Calculated properties

| compound | space group | case | theory | result | measured |
|---|---|---|---|---|---|
| C2I4O2Pt2 | C2/c | -0.75% biaxial strain in the (001) plane | r2SCAN+D3(BJ) | unit-cell parameter a 10.59 Å; lattice parameter b 8.903 Å; c-axis lattice parameter 13.10 Å; mass per unit volume 5.517 g/cc; mean nearest-neighbour distance 1.879 Å; minimum distance from Pt to its nearest neighbors 1.845 Å | - |
| C13H11Br2N2Sb | Cm | +0.8% biaxial strain in the (001) plane | r2SCAN meta-GGA | unit-cell parameter a 8.077 Å; lattice parameter b 16.72 Å; c-axis lattice parameter 5.700 Å; mass per unit volume 2.074 g/cc; mean nearest-neighbour distance 1.291 Å; minimum distance from Br to its nearest neighbors 2.711 Å | C13H11Br2N2Sb (Cm): a = 7.781, b = 16.546, c = 5.573 Å (single crystal, 120 K, single-crystal X-ray diffraction, on the paper's own axes) |
| intermetallic IrNi3Cu4 | I4/mmm | at 15 GPa | GGA-PBEsol | unit-cell parameter a 3.493 Å; c-axis lattice parameter 14.01 Å; mass per unit volume 12.09 g/cc; mean nearest-neighbour distance 2.433 Å; avg. NN distance at the Ir site (12 neighbors) 2.506 Å | - |
| CoNi3Ag4 | R3m | - | GGA-PBEsol | unit-cell parameter a 2.692 Å; c-axis lattice parameter 52.17 Å; mass per unit volume 10.14 g/cc; mean nearest-neighbour distance 2.603 Å | - |
| manganese hafnium silicide Mn2Hf3Si4 | C2/m | - | r2SCAN meta-GGA | unit-cell parameter a 9.641 Å; lattice parameter b 3.982 Å; c-axis lattice parameter 7.506 Å; mass per unit volume 9.265 g/cc; mean nearest-neighbour distance 2.413 Å; lattice angle β of the conventional cell 109.5 degrees | - |
| C6H4Br2O2Se | Pc | at 1.5 GPa | r2SCAN+D3(BJ) | unit-cell parameter a 3.827 Å; lattice parameter b 10.82 Å; c-axis lattice parameter 9.535 Å; mass per unit volume 3.060 g/cc; mean nearest-neighbour distance 1.349 Å; minimum distance from O to its nearest neighbors 1.351 Å | C6H4Br2O2Se (Pc): a = 4.015, b = 11.236 Å (120 K, X-ray diffraction, on the paper's own axes) |
| intermetallic Cd4MnPd5 | P4/mmm | spins alternating (001) planes | GGA-PBEsol | unit-cell parameter a 2.998 Å; c-axis lattice parameter 17.86 Å; mass per unit volume 10.72 g/cc; mean nearest-neighbour distance 2.751 Å | - |
| ZrV2CrC4 | R3m | - | GGA-PBEsol | unit-cell parameter a 3.014 Å; c-axis lattice parameter 29.12 Å; mass per unit volume 6.372 g/cc; mean nearest-neighbour distance 2.095 Å | - |
| La4Mg4N4SO3 | Cm | +3% biaxial strain in the (001) plane | HSE06 hybrid DFT | unit-cell parameter a 11.96 Å; lattice parameter b 7.919 Å; c-axis lattice parameter 8.207 Å; mass per unit volume 4.604 g/cc; mean nearest-neighbour distance 2.156 Å; minimum distance from O to its nearest neighbors 1.968 Å | - |
| MnSbS2Br | C2/m | -3% biaxial strain in the (001) plane | r2SCAN meta-GGA | unit-cell parameter a 12.34 Å; lattice parameter b 3.731 Å; c-axis lattice parameter 9.883 Å; mass per unit volume 4.683 g/cc; mean nearest-neighbour distance 2.551 Å; minimum distance from Sb to its nearest neighbors 2.495 Å | MnSbS2Br (C2/m): a = 12.669, b = 3.851, c = 9.585 Å (diffraction, on the paper's own axes) |
| NpNi2 | R-3m | - | GGA-PBEsol | unit-cell parameter a 4.868 Å; c-axis lattice parameter 12.12 Å; mass per unit volume 14.20 g/cc; mean nearest-neighbour distance 2.568 Å; minimum distance from Ni to its nearest neighbors 2.434 Å; distance from Ni to its farthest first-shell neighbor 2.461 Å | - |
| Si | Pm-3m | - | GGA-PBEsol | unit-cell parameter a 2.517 Å; mass per unit volume 2.924 g/cc; mean nearest-neighbour distance 2.517 Å; minimum distance from Si to its nearest neighbors 2.517 Å; distance from Si to its farthest first-shell neighbor 2.517 Å | Si (α): density = 2.33 g/cm³ (298 K) |
| C2N4O4S3 | C2/c | - | r2SCAN+D3(BJ) | unit-cell parameter a 13.78 Å; lattice parameter b 8.435 Å; c-axis lattice parameter 8.393 Å; mass per unit volume 2.058 g/cc; mean nearest-neighbour distance 1.378 Å; lattice angle β of the conventional cell 127.4 degrees | b = 8.436 Å (single crystal, 293 K, single-crystal X-ray diffraction, on the paper's own axes) |
| A15 V3Ge | - | - | r2SCAN meta-GGA | unit-cell parameter a 4.736 Å; mass per unit volume 7.046 g/cc; mean nearest-neighbour distance 2.438 Å; minimum distance from V to its nearest neighbors 2.368 Å; distance from V to its farthest first-shell neighbor 2.900 Å | a = 4.769 Å (beta-W type (A15), X-ray diffraction) |
| intermetallic Ca2CuGa3Al4 | P-4m2 | - | r2SCAN meta-GGA | unit-cell parameter a 4.175 Å; c-axis lattice parameter 11.02 Å; mass per unit volume 3.986 g/cc; mean nearest-neighbour distance 2.675 Å | - |
| lead bismuth oxide PbBi2O6 | P-31m | at 7.5 GPa | r2SCAN meta-GGA | unit-cell parameter a 5.579 Å; c-axis lattice parameter 4.939 Å; mass per unit volume 8.993 g/cc; mean nearest-neighbour distance 2.144 Å | - |
| cadmium indium vanadium arsenide Cd2InVAs4 | I-4 | +1.5% biaxial strain in the (001) plane | r2SCAN meta-GGA | unit-cell parameter a 6.121 Å; c-axis lattice parameter 11.34 Å; mass per unit volume 5.397 g/cc; mean nearest-neighbour distance 2.475 Å; minimum distance from Cd to its nearest neighbors 2.670 Å; distance from Cd to its farthest first-shell neighbor 2.697 Å | - |
| C7H7NO2S4 | P21/c | - | HSE06+D3 | unit-cell parameter a 6.186 Å; lattice parameter b 4.131 Å; c-axis lattice parameter 40.10 Å; mass per unit volume 1.720 g/cc; mean nearest-neighbour distance 1.256 Å; lattice angle β of the conventional cell 90.53 degrees | a = 6.239, b = 3.993, c = 40.372 Å (100 K, synchrotron powder X-ray diffraction, on the paper's own axes) |
| ordered PbMg0.5Zn0.5Se2 | Pm | - | HSE06 hybrid DFT | unit-cell parameter a 6.536 Å; lattice parameter b 4.193 Å; c-axis lattice parameter 9.129 Å; mass per unit volume 5.443 g/cc; mean nearest-neighbour distance 2.593 Å; lattice angle β of the conventional cell 90.23 degrees | - |
| carbon disulphide | P4_2/mnm | +2.25% biaxial strain in the (001) plane | HSE06+D3 | unit-cell parameter a 5.562 Å; c-axis lattice parameter 6.138 Å; mass per unit volume 1.331 g/cc; mean nearest-neighbour distance 1.542 Å; minimum distance from C to its nearest neighbors 1.542 Å; distance from C to its farthest first-shell neighbor 1.542 Å | unstrained CS2 (phase not stated): density = 1.5539 g/cm³ (157.5 K) |
| ordered CdSe0.5Te0.5 | Pmmn | - | r2SCAN meta-GGA | unit-cell parameter a 4.139 Å; lattice parameter b 5.912 Å; c-axis lattice parameter 8.392 Å; mass per unit volume 6.977 g/cc; mean nearest-neighbour distance 2.869 Å | - |
| LiAg2SbTe4 | I-42m | - | GGA-PBEsol | unit-cell parameter a 6.451 Å; c-axis lattice parameter 12.36 Å; mass per unit volume 5.517 g/cc; mean nearest-neighbour distance 2.738 Å | - |
| ordered Hf0.25Zr0.75Si2 | Cm | Imm2 order | r2SCAN meta-GGA | unit-cell parameter a 7.362 Å; lattice parameter b 7.318 Å; c-axis lattice parameter 7.623 Å; mass per unit volume 5.640 g/cc; mean nearest-neighbour distance 2.565 Å | - |
| HgCu2SiS4 | I-42m | at 6 GPa | HSE06 hybrid DFT | unit-cell parameter a 5.369 Å; c-axis lattice parameter 10.12 Å; mass per unit volume 5.512 g/cc; mean nearest-neighbour distance 2.200 Å; minimum distance from Hg to its nearest neighbors 2.514 Å; distance from Hg to its farthest first-shell neighbor 2.514 Å | HgCu2SiS4 (wurtz-stannite, Pmn21) at ambient pressure: density = 5.218 g/cm³ (300 K, X-ray) |
| intermetallic Sc3TiPd4 | I4/mmm | +2% biaxial strain in the (001) plane | r2SCAN meta-GGA | unit-cell parameter a 4.721 Å; c-axis lattice parameter 12.71 Å; mass per unit volume 7.133 g/cc; mean nearest-neighbour distance 2.820 Å; minimum distance from Pd to its nearest neighbors 2.804 Å; distance from Pd to its farthest first-shell neighbor 3.338 Å | - |
| sodium bismuth disulfide | R3m | R3m order with 40% unlike pairs | HSE06 hybrid DFT | unit-cell parameter a 4.000 Å; c-axis lattice parameter 21.12 Å; mass per unit volume 5.040 g/cc; mean nearest-neighbour distance 2.851 Å | - |
| intermetallic IrRh7 | Fm-3m | - | r2SCAN meta-GGA | unit-cell parameter a 7.610 Å; mass per unit volume 13.75 g/cc; mean nearest-neighbour distance 2.691 Å | - |
| intermetallic Ta5Pd2 | I4/mmm | - | r2SCAN meta-GGA | unit-cell parameter a 3.286 Å; c-axis lattice parameter 22.21 Å; mass per unit volume 15.47 g/cc; mean nearest-neighbour distance 2.773 Å | - |
| C17H15NO4 | P1 | +2% biaxial strain in the (001) plane | rVV10 | unit-cell parameter a 6.249 Å; lattice parameter b 7.726 Å; c-axis lattice parameter 7.736 Å; mass per unit volume 1.426 g/cc; mean nearest-neighbour distance 1.131 Å; minimum distance from C to its nearest neighbors 1.087 Å | C17H15NO4 (P1): a = 6.472, b = 7.728, c = 7.996 Å (single crystal, 293.15 K, single-crystal X-ray diffraction, on the paper's own axes) |
| Sc2IrNi2Pt | C2/c | - | r2SCAN meta-GGA | unit-cell parameter a 9.131 Å; lattice parameter b 5.018 Å; c-axis lattice parameter 8.435 Å; mass per unit volume 10.87 g/cc; mean nearest-neighbour distance 2.586 Å; lattice angle β of the conventional cell 110.0 degrees | - |
| NbRh5 | Cmmm | -0.8% biaxial strain in the (010) plane | r2SCAN meta-GGA | unit-cell parameter a 3.823 Å; lattice parameter b 11.60 Å; c-axis lattice parameter 3.835 Å; mass per unit volume 11.86 g/cc; mean nearest-neighbour distance 2.688 Å; minimum distance from Nb to its nearest neighbors 2.687 Å | - |
| Ti3Sn | Cmcm | -3% biaxial strain in the (001) plane | r2SCAN meta-GGA | unit-cell parameter a 5.561 Å; lattice parameter b 10.18 Å; c-axis lattice parameter 4.827 Å; mass per unit volume 6.378 g/cc; mean nearest-neighbour distance 2.738 Å; minimum distance from Ti to its nearest neighbors 2.692 Å | Ti3Sn (Cmcm): a = 5.87, b = 10.37, c = 4.76 Å (93 K, powder X-ray diffraction, on the paper's own axes); unstrained Ti3Sn (P63/mmc): density = 6 g/cm³ |